tetragonal PtAl4Ge in P4/mmm, (101) surface, t_film = 3.4 Å by HISS+SOC -> density of states within about 0.2 eV of the Fermi energy 0.249 states/eV per atom
YSc3Ni4 in R-3m by AM05 -> density of states within about 0.4 eV of the Fermi energy 0.689 states/eV per atom
trigonal TaGe2 (tantalum digermanide) in P3_212, Pb incorporated on the Ge sublattice (PbGe), 1 out of 18 by HSE06 (remark: doubtful: the average over energy may be far from the value at the Fermi level itself, and can even change the other way) -> density of states within about 0.4 eV of the Fermi energy 0.267 states/eV per atom
tetragonal Pt3CuAl2 in P4/mmm by r2SCAN -> length of lattice vector a 2.841 angstrom, c-axis lattice parameter 10.41 angstrom
rhombohedral Ru2FeAl in R-3m, Mn incorporated on the Fe sublattice (MnFe), 1 out of 8 by r2SCAN (remark: doubtful: it includes the strain energy of another functional's geometry) -> substitution energy -0.45 eV
orthorhombic BaCoSi2 in Pmmn, (100) surface, t_film = 7.7 Å by LDA (remark: doubtful: it includes the strain energy of another functional's geometry) -> surface energy 1.42 J/m2
tetragonal KMnTe2 in I-4m2 by r2SCAN -> atomic volume 33.6 A^3/atom
Ba2CaRuO6 in Fm-3m, (110) surface, 8.8 Å film by HISS (remark: not the ground state; doubtful: this k-mesh is coarse for a metal) -> workfunction 5.54 eV
AgAlO2 in P63/mmc by HSE06 -> calculated widest gap in the density of states around E_F 2.895 eV, calculated HOMO-LUMO gap 2.895 eV [observed: AgAlO2 (Pna21): band gap 2.95 eV (powder)]
tetragonal LaPtBN in P4/nmm by r2SCAN -> heat of formation -1.25 eV atom⁻¹
chalcopyrite CdSnAs2 in I-42d, Ag substituting for Sn, 1 in 8 by r²SCAN+SOC (remark: doubtful: it includes the strain energy of another functional's geometry) -> substitution energy 2.23 eV
davemaoite (monocalcium silicate) in Pm-3m, Co incorporated on the Ca sublattice (CoCa), 1 out of 7 by HISS -> net spin magnetisation per cell 3 μ_B, maximum atom-resolved spin moment 2.845 μ_B
GaAlS2Se in Cm by r2SCAN -> heat of formation -0.98 eV atom⁻¹
tetragonal Y3Si2 in P4/mbm, Gd incorporated on the Y sublattice (GdY) (4-fold site), 1 out of 18 by PBEsol+SOC -> density of states within about 0.4 eV of the Fermi energy 0.846 states/eV per atom, net spin magnetisation per cell 8.053 μ_B, maximum atom-resolved spin moment 6.903 μ_B, maximum absolute site-resolved orbital moment m_orb 0.028 μ_B
rhombohedral HNiOCl in R3m, (010) surface, t_film = 4.9 Å by HISS -> calculated VBM–CBM gap 4.57 eV
cubic AuAgSb in F-43m, (110) surface, t_film = 4.5 Å by HSE06 (remark: doubtful: it includes the strain energy of another functional's geometry) -> surface energy 0.61 J/m2